Calculated properties

At the PBEsol level, wurtzite BN shows a theoretical minimum direct energy gap of 8.305 eV. When BN (hexagonal (h-BN), P63/mmc) is measured, the smallest direct gap is 6.4 eV (film, 300 K, photocurrent spectroscopy).